Computed values

Cl2Cs2I2Sn [I4/mmm, No. 139] / PET-OMAD-S+D3(BJ) (machine-learned potential) / volume 38.7 Å³/atom
BHf2Ir6 [Fm-3m, No. 225] / r²SCAN / volume 14.5 Å³/atom
CsK2Lu4O2P4Rb [Amm2, No. 38] / GGA-PBEsol / volume 24.7 Å³/atom
BaY4In5 [P4/mmm] / PET-MAD-S 1.6 (machine-learned potential) / volume 28.6 Å³/atom
Cu2IrMg4 [R-3m, No. 166] / GGA-PBEsol / volume 16.6 Å³/atom
AlNaSi [P4/nmm, No. 129] / LDA / volume 19.9 Å³/atom; vs measured: volume = 21.03 Å³/atom (diffraction)
Ba2Au6Tl3In3 [Pm] / r²SCAN+D3(BJ)-ATM / volume 25.0 Å³/atom
AsCs2PS6 [Imm2, No. 44] / MS2 / volume 32.7 Å³/atom
Sr3CaAu8Al4 [Imm2] / GGA-PBEsol / volume 22.5 Å³/atom
Fr2MgSSe [Ima2, No. 46] / r²SCAN / volume 37.2 Å³/atom
Cu5NiPt2 [R3m, No. 160] / GGA-PBEsol / volume 12.4 Å³/atom
HI2Rb [I4/mcm, No. 140] / r²SCAN-L / volume 37.2 Å³/atom
CaLi4Sc3 [Cmmm, No. 65] / GGA-PBEsol / volume 22.6 Å³/atom
Ag4Ba2Ge3Sn [Amm2, No. 38] / HSE / volume 24.2 Å³/atom
Ge2SiY2 [C2/m, No. 12] / r²SCAN / volume 21.0 Å³/atom
Al3Ga3N5P [P1, No. 1] / PET-OMat-S+D3(BJ) (machine-learned potential) / volume 12.2 Å³/atom
Mg2HgZnSe4 [Cm] / r²SCAN / volume 26.1 Å³/atom
SrBF5 [Amm2] / r²SCAN / volume 12.2 Å³/atom
RaF2 [Fm-3m] / r²SCAN+D3(BJ) / volume 21.6 Å³/atom; vs measured: volume = 21.52 Å³/atom (diffraction)
AgHfZr [I4mm, No. 107] / r²SCAN / volume 20.9 Å³/atom
IrRh3 [I4/mmm, No. 139] / r²SCAN / volume 13.8 Å³/atom
ClCsF [I4/mmm, No. 139] / HSE / volume 29.7 Å³/atom
GeIn5S3Se [Cm, No. 8] / PET-OMat-S (machine-learned potential) / volume 23.8 Å³/atom
ordered Mg2Si0.5Ge0.5 [P4/mmm, No. 123] / WC / volume 21.3 Å³/atom